DFT results

## Ti2Rh2BiAs (P-4m2)
r2SCAN meta-GGA results
mean atomic volume: 18.4 Å³ per atom

## MgCN2 (P6_3/mmc), -2.4% uniaxial strain along [1-100]
r2SCAN meta-GGA results
strain-induced change in total energy: 3.107 meV per atom
σ (uniaxial, tension positive): -3.525 GPa

## anatase HfO2, -2% uniaxial strain along [001]
HSE06 hybrid DFT results
calculated direct band gap: 6.286 eV
expt.: unstrained HfO2 (phase not stated): smallest direct gap 5.9 eV

## CuAl2PS2 (I-4m2)
PET-OMat-S (machine-learned potential) results
mean atomic volume: 19.4 Å³ per atom

## TaCu2 (P6_3/mmc)
PET-OMat-S (machine-learned potential) results
lowest optical phonon frequency at Γ (imaginary shown as negative): -67.33 cm-1

## YNbO4 (P2/c), -2.4% uniaxial strain along [100]
HSE06 hybrid DFT results
lattice parameter a: 4.973 Å
b lattice parameter: 5.479 Å
c-axis length: 5.328 Å
crystal density: 5.649 g/cm^3
mean nearest-neighbor separation: 1.951 Å
shortest O–neighbor distance in the first coordination shell: 1.841 Å
expt.: unstrained YNbO4 (β-fergusonite, C2/c): density 5.57 g/cm³ (calculated from cell)

## TaRuPt4 (F-43m)
DFT-LDA results
net spin moment: 0.15 μB per atom

## BaSnO3 (R-3c), on the lattice of PbSnO3
DFT (PBEsol) results
lowest optical phonon frequency at Γ (imaginary shown as negative): -29.20 cm-1
direction-averaged optical dielectric constant: 4.744
polarization-averaged long-wavelength refractive index: 2.178
expt.: unstrained BaSnO3 (cubic perovskite, Pm-3m): electronic permittivity 4.3 (single crystal, 300 K, spectroscopic ellipsometry), refractive index 2.09 (single crystal, at 600 nm)

## delafossite YCuO2 (R-3m), -1% biaxial strain in the (11-20) plane
DFT (PBEsol) results
mean atomic volume: 14.9 Å³ per atom

## Sc2N (I4_1/amd)
DFT (PBEsol) results
E_form: -1.36 eV per atom

## SrPtGa2 (R-3m)
DFT (PBEsol) results
lowest optical phonon frequency at Γ (imaginary shown as negative): 66.60 cm-1

## Mn3Pt2 (P4/mmm), +1% uniaxial strain along [100]
r2SCAN meta-GGA results
remark: not the ground state; doubtful; without LO-TO splitting
top zone-centre optical mode: 260 cm-1

## tetragonal ZrO2, +2% uniaxial strain along [100]
r2SCAN meta-GGA results
remark: without LO-TO splitting
top zone-centre optical mode: 646 cm-1
expt.: unstrained ZrO2 (tetragonal, P42/nmc): highest zone-centre phonon 648 cm⁻¹ (powder, Raman spectroscopy)

## Ca2PdNiZn (Imm2), +1.5% biaxial strain in the (001) plane
DFT (PBEsol) results
remark: without LO-TO splitting
top zone-centre optical mode: 214 cm-1

## LaPdGaAl2 (Imm2)
MS2 results
remark: doubtful: it includes the strain energy of another functional's geometry
E_form: -0.73 eV per atom

## ordered ZnS0.25Se0.75 (I-42m)
Stillinger-Weber (force field) results
mean atomic volume: 22.1 Å³ per atom